Simulation summary

[r2SCAN+D3(BJ)] monoclinic MgSn2O3 (C2/m), -2% biaxial strain in the (001) plane: volume per atom = 16.1 Å³/atom
[HSE12] monoclinic Au5In (P2/m): volume per atom = 18.1 Å³/atom
[HISS] tetragonal Sc3Rh2Pt (P4/mmm), -2% biaxial strain in the (001) plane (remark: doubtful: the k-mesh, or the interpolation on it, may be too coarse): volume per atom = 16.4 Å³/atom
[r2SCAN] tetragonal Zr8V (I4/mmm), +3% biaxial strain in the (001) plane: volume per atom = 22.6 Å³/atom
[r2SCAN+rVV10] hexagonal Nb6FeSb2 (P-62m): volume per atom = 18.0 Å³/atom
[PET-MAD-S 1.6+D3(BJ) (machine-learned potential)] monoclinic C10H4Br4N2 (Cc), at 6 GPa: volume per atom = 11.9 Å³/atom [expt.: C10H4Br4N2 (Cc) at ambient pressure: volume 15.21 Å³/atom (110 K, diffraction)]
[PBEsol] L12 CoPt3, +0.5% uniaxial strain along [001]: volume per atom = 14.0 Å³/atom [expt.: unstrained CoPt3 (Pm-3m): volume 14.06 Å³/atom (diffraction)]
[PBEsol] rhombohedral Y2IrPd3 (R-3m), at 12 GPa: volume per atom = 16.8 Å³/atom